Calculated properties

crystal & space group & system & functional & remark & result & lab value \\
\hline
TaWO$_4$ & Cmmm & (010) facet, 10.6 Å thick layer & PBEsol & doubtful & density of states within about 0.2 eV of the Fermi level 0.412 states/eV per atom & - \\
ordered WSe$_{1.5}$S$_{0.5}$ & Cm & nanosheet, 1L & HSE06 & doubtful & electron affinity 3.53 eV & - \\
ordered Cd$_{0.5}$Hg$_{0.5}$Se$_{0.5}$Te$_{0.5}$ & P3m1 & Al$_{\mathrm{Cd}}$, 1 out of 9 & SevenNet-0 (machine-learned potential) & - & substitution energy -0.49 eV & - \\
CdMnCl$_4$ & P2/m & nanosheet, 2 ML & rev-vdW-DF2 & - & mean distance to the nearest neighbour 2.558 Å; height between the outermost atoms 8.754 Å; mean spacing of the layers 5.867 Å & - \\
Au$_2$Hg$_6$S$_3$O & Pmm2 & - & MACE-MPA-0 (machine-learned potential) & doubtful: it includes the strain energy of another functional's geometry & energy of mixing from AuHg3O2 and AuHg3S2 in the Pmma structure -8.086 meV/atom & - \\
BaAgAs & P6$_3$/mmc & (11$\bar{2}$0) facet, 9.0 Å thick layer & r2SCAN & - & ionization energy 3.42 eV & - \\
rhombohedral chromic bromide & - & nanosheet, 3 ML & PBE & - & magnetic moment 0.75 μB per atom & - \\
chromium tetraboride (CrB$_4$) & Immm & - & PBEsol & - & volume 7.3 Å³ per atom & volume 7.48 Å³/atom (293 K, diffraction) \\
chalcopyrite silver selenogallate & - & - & HSE06@PBE & - & computed band gap 1.12 eV & band gap 1.8 eV (powder, optical band gap) \\
MnFeGaAs & P2$_1$ & - & LDA & - & density of states within about 0.2 eV of the Fermi level 0.747 states/eV per atom; spin polarisation near the Fermi level -48.29 %; largest spin moment on one atom 1.759 μB & - \\
CoFe & Cmmm & (100) surface, 5.6 Å film & PBEsol & - & magnetic moment 2.29 μB per atom & - \\
SnSSe & P21/m & neutral Se vacancy, under +1.6% of biaxial strain in the (100) plane ({0001} on the underlying hexagonal axes), 24-atom cell & PBE+D3(BJ) & - & mean outward shift of the defect site's first shell of neighbours 0.120 Å; largest shift of a host atom 0.436 Å & - \\
gadolinium trichloride (GdCl$_3$) & P6$_3$/m & - & PBE & - & volume 25.1 Å³ per atom & volume 24.09 Å³/atom (diffraction) \\
ordered AlP$_{0.75}$As$_{0.25}$ & R3m & Se$_{\mathrm{As}}$, 1 out of 4 & PBE & doubtful & net spin moment of the cell 0.334 μB; largest spin moment on one atom 0.005 μB & - \\
diiron arsenide (Fe$_2$As) & P4/nmm & (100) facet, 8.9 Å thick layer & PBEsol & doubtful & spin polarisation near the Fermi level -30.49 % & - \\
β-cobalt metal & - & - & PBE & - & magnetic moment 1.64 μB per atom & saturation moment per atom 1.751 μB (fcc, extrapolated from measurements above the hcp-fcc transformation) \\
In$_3$P$_2$As & P3m1 & V$_{\mathrm{In}}$ (q = 0) (next to 3 As and 1 P), supercell of 24 atoms & LDA & - & mean outward shift of the defect site's first shell of neighbours -0.364 Å; largest shift of a host atom 0.379 Å & - \\
RuCo & P$\bar{3}$m1 & (10$\bar{1}$0) facet, 6.9 Å thick layer & SevenNet-l3i5 (machine-learned potential) & - & surface energy 3.33 J/m² & - \\
low quartz (silicon(IV) oxide) & - & - & SevenNet-l3i5 (machine-learned potential) & - & volume 13.4 Å³ per atom & volume 12.56 Å³/atom (298 K, diffraction) \\
BiSbSeTe$_2$ & R3m & Te$_{\mathrm{i}}$ (q = 0), supercell of 35 atoms & optB86b-vdW & - & computed gap between filled and empty levels 0.000 eV & - \\
Sr2Pb2As3Cl3 & Cm & - & PBE & - & formation energy -1.07 eV per atom & - \\
Li$_4$Mg$_2$AuGa & R3m & (11$\bar{2}$0) facet, 11.5 Å thick layer & RPBE+D3 & doubtful & density of states within about 0.2 eV of the Fermi level 0.380 states/eV per atom & - \\
HfSSe & - & nanosheet & CHGNet 0.3.0 (machine-learned potential) & - & mean in-plane Young's modulus of the sheet 24.10 N/m & - \\
lead metagermanate (PbGeO$_3$) & C2/m & - & HSE06@PBE & - & computed band gap 1.98 eV & PbGeO3 (phase not stated): optical gap 3.94 eV (powder, nanostructure, flower-like microstructures of nanorods 100-300 nm wide, optical absorption edge) \\